According to revPBE+D3(BJ), In2AlN3 in Cmc21 has a volume of 13.8 Å³/atom.
At the DFT-PBE level, ScGaN2 in R-3m shows a volume of 10.7 Å³/atom.
According to DFT-PBEsol, ZrGeO4 in I-4m2 (at 6 GPa) has a volume of 12.1 Å³/atom. In the lab, ZrGeO4 (I41/a) at ambient pressure shows a volume of 10.41 Å³/atom (diffraction).
According to DFT (LDA), MnFe5Se6 in P-3m1 (+1.2% biaxial strain in the (0001) plane) has a volume of 13.8 Å³/atom.
At the rVV10 level, rhombohedral CrCl3 in R-3 ([11-20] axis strained uniaxially by -2.25%) shows a volume of 22.0 Å³/atom. As measured, unstrained CrCl3 (P3212) has a volume of 22.60 Å³/atom (diffraction).
According to DFT-r2SCAN, L10 CoNi (at 5 GPa) has a volume of 10.4 Å³/atom.
According to MACE-MPA-0+D3(BJ) (machine-learned potential), Al2S3 in Cc (-1.5% biaxial strain in the (001) plane) has a volume of 20.7 Å³/atom.
According to SevenNet-l3i5 (machine-learned potential), BaFe2HfO6 in R3 ((10-10)-plane biaxial strain: +2%) has a volume of 13.3 Å³/atom.
At the MACE-MPA-0+D3(BJ) (machine-learned potential) level, La4S5O in Cm shows a volume of 24.8 Å³/atom.
At the DFT (LDA) level, B2 CoAl in Pm-3m shows a volume of 11.0 Å³/atom.
According to rev-vdW-DF2, SnGeO3 in C2/m ((001)-plane biaxial strain: +1.5%) has a volume of 14.0 Å³/atom.
According to r2SCAN+D3(BJ), AlB7N8 in Fmm2 has a volume of 9.3 Å³/atom.
According to PET-MAD-S 1.6 (machine-learned potential), TiWSi4 in Amm2 has a volume of 13.8 Å³/atom.
According to DFT (LDA), Ga4TeSeS2 in P3m1 ((0001)-plane biaxial strain: -3%) has a volume of 22.6 Å³/atom.
According to MACE-MPA-0 (machine-learned potential), KScHf2O6 in P4/mmm has a volume of 13.5 Å³/atom.
According to DFT-PBEsol, β-FeB in Pnma has a volume of 7.8 Å³/atom. Measurements on it find a volume of 8.23 Å³/atom (300 K, diffraction).